DFT results

Crystal & Symmetry & System & expt. & Method & Result \\
\hline
cubic perovskite lead metastannate & Pm-3m, No. 221 & - & PbSnO3 (Fd-3m): band gap 2.8 eV (powder, UV-vis diffuse reflectance) & GW (G0W0 from PBE) & calculated VBM–CBM gap 2.2 eV \\
SnBiSbTe4 & I-4m2 & - & - & DFT (LDA) & average volume per atom 33 Å³/atom \\
dimolybdenum nitride & R-3m, No. 166 & - & Mo2N (I41/amd): volume 11.76 Å³/atom (diffraction) & DFT (r2SCAN) & average volume per atom 12 Å³/atom \\
Heusler MnNi2Sb & Fm-3m & - & a = 6.027 Å (L2_1 Heusler austenite) & DFT (PBEsol) & unit-cell parameter a 5.969 angstrom; mass per unit volume 9.185 g/cm3; mean distance to the closest neighbouring atom 2.585 angstrom \\
cubic perovskite potassium niobium oxide & - & -1.6% uniaxial strain along [111] & - & DFT (PBE) & calculated VBM–CBM gap 1.5 eV \\
V3AlO6 & R3, No. 146 & - & - & DFT (PBE) & mass per unit volume 2.293 g/cm3; mean distance to the closest neighbouring atom 1.746 angstrom; unit-cell parameter a 5.888 angstrom; c lattice constant 19.95 angstrom; mean bond length between the Al site and its 3 nearest neighbours 1.792 angstrom \\
HfZrN2 & P-6m2 & +3.6% uniaxial strain along [0001] & - & vdW-DF-C09 & average volume per atom 12 Å³/atom \\
ScY2AlN4 & P-42m, No. 111 & - & - & DFT (PBEsol) & compression modulus 138 GPa \\